Computed values

rhombohedral Ga2NAs (R3m) was studied in HISS, where its computed Eg equals 0.00 eV.

Within GGA-PBEsol, tetragonal CrMn2Ni (P4/mmm) (-0.75% uniaxial strain along [100]) (remark: doubtful) is found to have a computed Eg of 0.00 eV.

Within CAM-B3LYP, Rb2LaYO4 (P2/m) is found to have a computed Eg of 7.77 eV.

triclinic CuNbVO6 (P1) was studied in HSE, where its computed Eg equals 3.68 eV.

monoclinic Na2CaSnSTe3 (Cm) was studied in B3LYP, where its computed Eg equals 2.20 eV.

rhombohedral Cd6HgSe3Te4 (R3m) was studied in HSE, where its computed Eg equals 0.73 eV.

Within LDA, tetragonal CaAl2Ga4 (I4/mmm) (on the lattice of CaMg2Ga4) is found to have a computed Eg of 0.00 eV.

monoclinic molybdenum diphosphide (C2/m) was studied in LDA, where its computed Eg equals 0.00 eV. In experiments on MoP2 (orthorhombic Cmc21), the band gap is 0 eV (metallic, no gap).

monoclinic Sc6Bi2SbS3 (C2/m) (-0.8% uniaxial strain along [010]) was studied in HSE, where its computed Eg equals 0.00 eV.

Within MS-PBEl, orthorhombic ordered In0.8Al0.2P (Imm2) is found to have a computed Eg of 1.30 eV. When In0.8Al0.2P (P63mc) is measured, the band gap is 1.8 eV (nanostructure, 300 K, broad cathodoluminescence peak assigned to the shell).

Within WC, tetragonal FePtSi2 (P4/mmm) is found to have a computed Eg of 0.00 eV.

hexagonal NaAlPH (P63mc) was studied in AK13, where its computed Eg equals 3.75 eV.

tetragonal Cs2CdH4 (I4/mmm) was studied in WC, where its computed Eg equals 1.70 eV.

Within HSE03, MgRuPb2O6 (C2/m) is found to have a computed Eg of 0.00 eV.

Within HSE06+D3(BJ), monoclinic selenium tetrafluoride (P21) (remark: doubtful: this method may have relaxed the cell to another structure than the given one) is found to have a computed Eg of 6.47 eV.

Within HSE, rhombohedral ordered Ga0.2Al0.8P (R3m) is found to have a computed Eg of 2.22 eV.

orthorhombic InGa5PSb5 (Pmm2) was studied in HSE, where its computed Eg equals 0.57 eV.

tetragonal Cu8Ge (I4/mmm) was studied in r²SCAN, where its computed Eg equals 0.00 eV.

trigonal RbGeO6I (P312) was studied in HSE, where its computed Eg equals 4.75 eV.

monoclinic HgSb2S2Cl2 (C2/m) (on the lattice of HgSb2Se2Cl2) was studied in HSE, where its computed Eg equals 1.57 eV.

monoclinic Bi2Te2O7 (C2/m) (-1% uniaxial strain along [100]) was studied in optB88-vdW, where its computed Eg equals 2.52 eV.

Within HISS, cubic TaTiW2 (Fm-3m) is found to have a computed Eg of 0.00 eV.

tetragonal Ga2AlPAs2 (I-4m2) (+0.8% biaxial strain in the (001) plane) was studied in HSE, where its computed Eg equals 2.05 eV.

tetragonal SrTiSb (I4/mmm) was studied in OFR2, where its computed Eg equals 0.00 eV.